Within the learned potential PET-MAD, at its own relaxed structure and not DFT's, PtTe (space group Cmcm) is found to have a MLIP-relaxed volume of 22.06 Å3/atom, a formation energy ΔE_f with structures relaxed and evaluated by a machine-learned interatomic potential of -0.295 eV atom⁻¹ and a machine-learned force field energy above the hull of competing phases at MLFF-optimised geometries of 95 meV atom⁻¹. Measurements on PtTe (P63/mmc) find a volume of 19.93 Å³/atom (diffraction).